MgNi₂Cl₆ [Fdd2, #43] / DFT (PBE) / atomic volume: 21.5 A^3/atom
MnVO4 [P21/m] / DFT (PBE) / atomic volume: 12.3 A^3/atom
Tl3La2Cl15 [R32] / r2SCAN+rVV10 / atomic volume: 54.1 A^3/atom
CsMgAlSb₂ [P3m1, #156], spin polarisation off / r2SCAN+rVV10 / atomic volume: 33.6 A^3/atom
Y3Sc2Al3O12 [Ia-3d] / r2SCAN meta-GGA / atomic volume: 11.7 A^3/atom; vs measured: volume = 11.55 Å³/atom (diffraction)
AgCuBr₂ [P4̄m2, #115] / r2SCAN+rVV10 / atomic volume: 25.5 A^3/atom
NiCSe [P2₁3, #198], spin polarisation off / DFT (PBE) / atomic volume: 12.1 A^3/atom
α-zinc metaphosphate [C2/c, #15] / r2SCAN+rVV10 / atomic volume: 11.2 A^3/atom; vs measured: volume = 11.31 Å³/atom (diffraction)
vacancy-ordered double perovskite Cs2HfBr6 [Fm-3m] / r2SCAN+rVV10 / atomic volume: 34.7 A^3/atom
ScCrS₂ [P3̄m1, #164] / r2SCAN meta-GGA / atomic volume: 17.5 A^3/atom
GdLuSc2Al4 [P4/mmm] / r2SCAN meta-GGA / atomic volume: 20.9 A^3/atom
BiTh3Se4Br [Pm] / HSEsol / atomic volume: 25.9 A^3/atom
HfMn [Pm3̄m, #221] / r2SCAN meta-GGA / atomic volume: 17.8 A^3/atom
Mg₂ZnN₂ [Cc, #9] / HSE06 hybrid DFT / atomic volume: 11.6 A^3/atom
Ba₂YF₇ [Immm, #71] / r2SCAN meta-GGA / atomic volume: 15.6 A^3/atom
Gd₂Bi [I4/mmm, #139] / r2SCAN meta-GGA / atomic volume: 30.7 A^3/atom